- CuHg2AlSe4 in I-42m, no. 121: r2SCAN+rVV10 density 6.73 g/cm³, cohesive energy (E_coh) 2.98 eV atom⁻¹
- Ca4Mn2O7 in Cmce, no. 64, temperature: 1600: PET-OMat, by classical dynamics at 300 K linear thermal expansivity at 300 K by molecular dynamics using a universal machine-learned force field 16.6 ×10⁻⁶ K⁻¹
- AgVF6 in C2/m, no. 12: r2SCAN magnetization M 0.00 μB/atom
- hexagonal InGaO3 in P6_3/mmc, no. 194: r2SCAN volume per atom 11.5 A^3/atom [measured: volume 11.42 Å³/atom (diffraction)]
- Sr2Ge2Bi in P4/mbm, no. 127: r2SCAN formation energy per atom -0.68 eV atom⁻¹
- ZrTa2B4 in Immm, (110) surface: r2SCAN E_surf 3.17 J/m^2
- Pr2Mn3Cu9Sb7 in P-6, no. 174: r2SCAN (remark: 4f moments left out; the magnetic order is undecided) largest atom-resolved magnetic moment 4.19 Bohr magnetons, saturation magnetization 0.14 T, absolute spin polarisation at the Fermi level 16 %, energy advantage of parallel spin alignment over the best alternative arrangement -78 meV per magnetic atom
- Y3SnSe2 in C2/m, no. 12: r2SCAN density 5.73 g/cm³, E_hull (compound itself excluded from the hull) 14 meV atom⁻¹, cohesive energy (E_coh) 5.11 eV atom⁻¹, D(EF) 0.29 per eV per atom
- SrMn2F6 in P-31m, (10-11) surface: HSE06, as a correction to r2SCAN+U+rVV10 ionization energy (HSE06) 6.61 eV, EA (HSE06, most stable surface) 1.95 eV
- Hf6CN5 in C2/m, dilute Nb solute: r2SCAN E_sol(Nb_Hf) -0.85 eV, solution energy of Nb on the Hf site at saturation 0.14 eV, ΔV per Nb-for-Hf substitution -1.4 Å³
- Zn16AsSe15 in Cm, no. 8: r2SCANh volume per atom 22.7 A^3/atom
- ScTi2N in Cmmm: PBEsol formation energy per atom -1.02 eV atom⁻¹
- Ni4Be3Ge in P4/mmm, no. 123: r2SCAN+rVV10 magnetization M 0.00 μB/atom
- La4Ga3Ge in Pmm2, no. 25: r2SCAN (remark: the magnetic order is undecided) magnetization M 0.18 μB/atom
- RhSn6Ir3S6 in R-3, no. 148: r2SCAN compression modulus 111 GPa
- Zr8N5 in P-4m2, (001) surface, slab: large: RPBE energy of adsorption of CO (GGA-RPBE) -3.073 eV
- TlBa16Cu31O32 in C2/m, (201) surface: r2SCAN E_surf 0.68 J/m^2
- SrV2O5 in Pmmn, no. 59, ion: Cu, by: interstitial, directions: 1: r2SCAN (on a learned potential's structures, which DFT didn't relax again where its forces were small, with any size correction from that potential's own relaxations) interstitial Cu migration barrier along the lowest-energy path 0.102 eV
- PrCuGe2 in Cmcm, no. 63: r2SCAN+rVV10 density 7.52 g/cm³, E_hull (compound itself excluded from the hull) -3 meV atom⁻¹, D(EF) 0.21 per eV per atom
- Cu2InAlTe4 in I-4, Ni on Cu's site: r2SCAN+rVV10, against HSE06's band edges depth of the deepest CTL from the closest band edge 0.46 eV, position of the defect's donor level below E_CBM 1.16 eV, acceptor level above the VBM 1.09 eV, classical barrier for nonradiative carrier capture 1.79 eV, acceptor PL peak energy 0.96 eV
- Fe5Cr(PO4)6 in R3, no. 146: r2SCAN+U volume per atom 11.8 A^3/atom
- (010) NbNiB surface in Cmcm, no. 63, spin-unpolarized: r2SCAN E_surf 2.96 J/m^2
- Li2MnZr6Cl15 in I4/mmm: r2SCAN+rVV10 density 3.49 g/cm³, E_hull (compound itself excluded from the hull) 6 meV atom⁻¹, cohesive energy (E_coh) 4.58 eV atom⁻¹
- Nb5Ge in Cmmm, no. 65, Co_i: LDA binding energy (BE) of one additional Co atom -1.58 eV, relaxation volume Ω_rel of an interstitial cobalt atom 13.8 Å³, Co-induced change in net cell magnetic moment (one atom added) 0.00 Bohr magnetons